{"formula": "PbHg2ZnTe3S", "sg": "Pmm2", "xc": "PBE0", "computed VBM–CBM gap [eV]": 1.66}
{"formula": "AgTlTe", "sg": "#62", "xc": "r²SCAN", "unit cell dimension a [Å]": 8.796, "b-axis lattice constant [Å]": 4.910, "unit-cell parameter c [Å]": 7.918, "theoretical density [g/cc]": 8.544, "mean distance to the closest neighbouring atom [Å]": 2.998, "measured": "a = 8.754, b = 4.854, c = 7.75 Å (diffraction, on the paper's own axes)"}
{"formula": "Hf4AuC2P", "sg": "P-6m2", "xc": "HSE06", "E_f [eV atom⁻¹]": -0.99}
{"formula": "Hg2SnPbP4", "sg": "#82", "xc": "N12", "computed VBM–CBM gap [eV]": 0.00}
{"formula": "MgO", "sg": "F-43m", "case": "on the lattice of ZnO", "xc": "r²SCAN", "computed VBM–CBM gap [eV]": 4.33, "measured": "unstrained MgO (rocksalt, Fm-3m): band gap 7.77 eV (300 K)"}
{"formula": "Na2YScSe4", "sg": "#10", "xc": "MACE-MPA-0 (machine-learned potential)", "average volume per atom [Å3/atom]": 24.9}
{"formula": "In4Al2NSbAs4", "sg": "Pm", "case": "+1.5% uniaxial strain along [100]", "xc": "PBEsol", "average volume per atom [Å3/atom]": 24.9}
{"formula": "Ga2NP", "sg": "#156", "xc": "LDA", "E_f [eV atom⁻¹]": -0.35}
{"formula": "ZnCdSn2P2As2", "sg": "C2", "xc": "PET-MAD-S 1.6+D3(BJ) (machine-learned potential)", "shear modulus (VRH average) [GPa]": 30.10, "Hill-averaged Young's modulus [GPa]": 77.77, "maximum zone-centre vibrational frequency of the computational cell [cm-1]": 328.2, "excess enthalpy over a mechanical mixture of I212121 CdSnPAs and I212121 ZnSnPAs [meV per atom]": 6.249, "ν_H": 0.292, "polycrystalline longitudinal sound velocity [km s⁻¹]": 4.434}
{"formula": "Nb7V", "sg": "#139", "xc": "HSE06", "density of states within about 0.2 eV of the Fermi energy [states/eV per atom]": 1.208}
{"formula": "NaCa2TaO5", "sg": "#71", "xc": "HSE06", "B_0 [GPa]": 119}
{"formula": "TlKCl2", "sg": "#166", "xc": "HSE12s", "computed VBM–CBM gap [eV]": 4.70}
{"formula": "V2Ir3Al", "sg": "P4/mmm", "xc": "HISS", "average volume per atom [Å3/atom]": 13.3}
{"formula": "BaGeAs2O8", "sg": "#12", "case": "under biaxial strain of -0.5% in the (001) plane", "xc": "DD-r2SCANH", "computed minimum direct band gap [eV]": 7.198}
{"formula": "ZrCuSi2", "sg": "#129", "case": "lattice fixed to that of ZrCuGe2", "xc": "HSE06", "remark": "without LO-TO splitting", "ω_max(Γ) [cm-1]": 319}
{"formula": "Ba2La2O5", "sg": "C2/m", "xc": "MACE-MPA-0 (machine-learned potential)", "shear modulus (VRH average) [GPa]": 30.20, "Hill-averaged Young's modulus [GPa]": 81.15, "ν_H": 0.343, "polycrystalline longitudinal sound velocity [km s⁻¹]": 4.665, "S-wave velocity of the polycrystalline material [km s⁻¹]": 2.278, "Debye characteristic temperature from elastic data [K]": 280.5}
{"formula": "Pd5Sn", "sg": "#12", "xc": "optB86b-vdW", "remark": "doubtful: it includes the strain energy of another functional's geometry", "E_f [eV atom⁻¹]": -0.36}
{"formula": "Zr3Pd4Bi3As", "sg": "I222", "xc": "r²SCAN", "conduction-band effective mass [m_0]": 0.26}
{"formula": "GeSc2Se4", "sg": "R3m", "xc": "LDA", "density of states within about 0.2 eV of the Fermi energy [states/eV per atom]": 0.208}
{"formula": "In2GaAl3Sb6", "sg": "#115", "xc": "r²SCAN", "remark": "doubtful", "conduction-band effective mass [m_0]": 0.13}
{"formula": "TiRu2MoN4", "sg": "P3m1", "xc": "r²SCAN", "frequency of the lowest Γ-point optical mode (negative values denote imaginary frequencies) [cm-1]": -127.2}
{"formula": "KTlI2", "sg": "#160", "xc": "WC", "computed minimum direct band gap [eV]": 2.844}
{"formula": "AlN", "sg": "Fm-3m", "case": "-3% biaxial strain in the (110) plane", "xc": "PET-OMAD-S+D3(BJ) (machine-learned potential)", "strain energy [meV per atom]": 33.42, "mean biaxial stress (tension positive) [GPa]": -23.04}
{"formula": "TaB2", "sg": "R-3m", "xc": "PET-OMAD-S (machine-learned potential)", "B_0 [GPa]": 240, "measured": "TaB2 (AlB2-type hexagonal, P6/mmm): bulk modulus 336.3 GPa (powder, equation of state from high-pressure X-ray diffraction)"}